First-principles data

Tersoff (force field) gives Ge [P4_32_12] (remark: without LO-TO splitting) a maximum zone-center phonon frequency (no LO-TO splitting) of 292 1/cm. Measurements on Ge (diamond cubic, Fd-3m) find a highest zone-centre phonon of 300.5 cm⁻¹ (300 K, micro-Raman spectroscopy).
GFN1-xTB (tight binding) gives rock-salt TiN [Fm-3m] (+1% [001] uniaxial strain) (remark: without LO-TO splitting) a maximum zone-center phonon frequency (no LO-TO splitting) of 296 1/cm.
PET-OMat-S (machine-learned potential) gives a 2D slab of SnS (-1.5% equibiaxial in-plane strain) (remark: without LO-TO splitting) a maximum zone-center phonon frequency (no LO-TO splitting) of 290 1/cm.
DFT (PBE) gives WC-type NbN (at 5 GPa) (remark: without LO-TO splitting) a maximum zone-center phonon frequency (no LO-TO splitting) of 540 1/cm.
Stillinger-Weber (force field) gives Hg3S2Te [P3m1] (remark: without LO-TO splitting) a maximum zone-center phonon frequency (no LO-TO splitting) of 338 1/cm.
DFT (PBE) predicts that HfSiO4 [Cmmm] ((001) biaxial strain, ε = +2.4%) (remark: without LO-TO splitting) has a maximum zone-center phonon frequency (no LO-TO splitting) of 782 1/cm. Experimentally, unstrained HfSiO4 (I41/amd) has a highest zone-centre phonon of 1022 cm⁻¹ (powder, Raman spectroscopy).
GFN1-xTB (tight binding) predicts that Ga2AlAs3 [P3m1] ((0001) biaxial strain, ε = +3%) (remark: without LO-TO splitting) has a maximum zone-center phonon frequency (no LO-TO splitting) of 320 1/cm.
DFT (PBE) gives ScNaSn [F-43m] (remark: without LO-TO splitting) a maximum zone-center phonon frequency (no LO-TO splitting) of 246 1/cm.
DFT (r2SCAN) gives Ba2Si [Fm-3m] (remark: without LO-TO splitting) a maximum zone-center phonon frequency (no LO-TO splitting) of 164 1/cm.
PET-OMAD-S+D3(BJ) (machine-learned potential) predicts that InGaO3 II (at 3 GPa) (remark: without LO-TO splitting) has a maximum zone-center phonon frequency (no LO-TO splitting) of 676 1/cm.
DFT (PBE) predicts that CdIn2 [Fm-3m] (remark: without LO-TO splitting) has a maximum zone-center phonon frequency (no LO-TO splitting) of 107 1/cm.
PET-OMat-S (machine-learned potential) predicts that ordered Ta0.5Nb0.5As [Imm2] ((001) biaxial strain, ε = -0.5%) (remark: without LO-TO splitting) has a maximum zone-center phonon frequency (no LO-TO splitting) of 274 1/cm.